r²SCAN predicts that Al<sub>2</sub>S<sub>3</sub> [R-3] has a density of 2.832 g/cm³, a mean distance to the nearest neighbour of 2.380 Å, a lattice constant a of 5.995 Å, a lattice constant c of 16.97 Å and a mean distance from the S site to its 4 nearest neighbours of 2.413 Å. As measured, Al2S3 (β, P63mc) has a density of 2.47 g/cm³.
HSE12 gives MnPt [P4/mmm] a calculated band gap of 0.00 eV. Measurements on it find a band gap of 0 eV (metallic, no gap).